Calculated properties

MgY2HfO6 (space group R-3) was studied in LDA, where its bulk elastic modulus equals 124 GPa.
Within PET-OMAD-S (machine-learned potential), Mo4IrRh3 (space group I4/mmm) is found to have a bulk elastic modulus of 269 GPa.
Within PBEsol, Sc2O2Se (space group P-3m1) is found to have a bulk elastic modulus of 137 GPa.
Within PBEsol, Bi2TaNbO8 (space group C2) is found to have a bulk elastic modulus of 149 GPa.
Zr2TiAg (space group P42/mmc) was studied in PBEsol, where its bulk elastic modulus equals 116 GPa.
rammelsbergite (NiAs2) was studied in PBEsol, where its bulk elastic modulus equals 130 GPa.
PtPd5 (space group Cmmm) was studied in r2SCAN, where its bulk elastic modulus equals 199 GPa.
RuB (space group Immm) was studied in r2SCAN, where its bulk elastic modulus equals 306 GPa. In the lab, RuB (P-6m2) shows a bulk modulus of 261 GPa (powder).
Within r2SCAN, WMoIrPt (space group Pmmm) is found to have a bulk elastic modulus of 330 GPa.
BaGeS2 (space group Pm) was studied in PBEsol, where its bulk elastic modulus equals 44 GPa.
Sc2HfCu (space group P4/mmm) was studied in MACE-MPA-0 (machine-learned potential), where its bulk elastic modulus equals 76 GPa.
Within rVV10, CuSnS3 (space group R-3) is found to have a bulk elastic modulus of 40 GPa.